1. Ga2AlN3 [I-4m2], +1.6% strain along [110], no Poisson relaxation: r²SCAN calculated VBM–CBM gap 2.76 eV [lab value: Ga2AlN3 (alloy, P63mc): band gap = 4.09 eV (film, photoluminescence peak)]
2. molybdenum diarsenide [C2/m], starting from the C2 structure: LAK electronic density of states near the Fermi level (within about 0.2 eV) 0.296 states/eV per atom
3. CaLa2Ga3 [P4/mmm]: HSE06 volume per atom 26.2 Å³ per atom
4. Mg2Cd2Zn2Te5Se [C2]: PET-MAD-S 1.6 (machine-learned potential) bulk modulus K 42 GPa
5. BaMg4Ga2Pb [P4/mmm]: HSE06 (remark: without LO-TO splitting) highest Γ-point phonon frequency 235 1/cm
6. Li2Ca2PAs [P-6m2]: r2SCAN+D3(BJ) conduction-band effective mass 0.49 m0
7. CaYZn4 [F-43m]: LDA formation energy from the elements -0.32 eV per atom
8. WTiZr2S8 [C2/m]: r²SCAN formation energy from the elements -1.39 eV per atom
9. Cu2Sc2STe3 [C2]: PBEsol formation energy from the elements -0.85 eV per atom
10. Ca2LaTaO6 [R-3]: PBE0 calculated VBM–CBM gap 6.07 eV
11. HRhO2 [Pmn21]: HSE06+D3(BJ) volume per atom 9.1 Å³ per atom
12. hexagonal Ga2S3 [P61], -2% biaxial strain in the (0001) plane: evGW@r2SCAN calculated minimum direct band gap 3.748 eV [lab value: unstrained Ga2S3 (Cc): band gap = 3.2 eV]